Computed values

1. SrCaSn in F-43m: r2SCAN average volume per atom 39 Å³ per atom; vs experimental value: SrCaSn (Pnma): volume 35.12 Å³/atom (diffraction)
2. ilmenite-type zinc metatitanate in R3̄, substitutional cadmium on the zinc site (CdZn), x_Cd = 12.5%: HSE06 theoretical maximum gap around the Fermi energy 4.834 eV, theoretical highest occupied to lowest unoccupied eigenvalue gap 4.834 eV; vs experimental value: undoped ZnTiO3 (R-3): band gap 3.1 eV
3. monoclinic ordered CdS₀.₅Se₀.₅ in Pm: r2SCAN theoretical maximum gap around the Fermi energy 1.147 eV, theoretical highest occupied to lowest unoccupied eigenvalue gap 1.147 eV
4. cubic Ir₈ZnSn₁₅ in F4̄3m: r2SCAN DOS within ~0.4 eV of EF 0.435 states/eV per atom
5. tetragonal Ta₅Mo₄ in I4/mmm: PET-MAD-S 1.6 (machine-learned potential) formation energy from the elements -0.2 eV/atom
6. orthorhombic BaScAuTe₃ in Cmcm, (1 1 0) surface plane, slab thickness = 12.5 Å: HSEsol (remark: doubtful: the cells may differ in a second way, such as a distortion that only some of them made, so their differences needn't come from the stated change) theoretical E_gap 1.5 eV
7. monoclinic ordered HfTa₃Si₁.₅Ge₀.₅ in C2: r2SCAN DOS within ~0.4 eV of EF 0.519 states/eV per atom, mixing energy relative to HfTa₃Si₂ and HfTa₃Ge₂ in the Fmm2 structure 0.636 meV/atom
8. tetragonal Ti₂MoAu in P4/mmm, (1 1 0) surface plane, slab thickness = 9.1 Å: MACE-MPA-0 (machine-learned potential) specific surface energy 1.9 J m-2
9. monoclinic SrPdF₅ in C2/c, substitutional iridium on the palladium site (IrPd), 1 in every 4 substituted: r2SCAN net magnetic moment of the simulation cell (spin only) 1 μ_B, maximum site-projected spin moment 0.373 μ_B
10. orthorhombic Ir₃Co in Imm2, (1 0 0) surface plane, slab thickness = 8.1 Å: r2SCAN (remark: doubtful) electron work function 4.8 eV
11. tetragonal NdNiSb₂ in P4/nmm: PBEsol (remark: doubtful) DOS within ~0.2 eV of EF 2.540 states/eV per atom, spin polarization near the Fermi level 73.74 %
12. cubic Pt₇Ge in Fm3̄m, neutral germanium-on-platinum antisite (GePt) (next to 12 Pt), supercell size: 32 atoms, chemical potential limit: Pt-rich: PET-MAD-S 1.6 (machine-learned potential) E_f 0.2 eV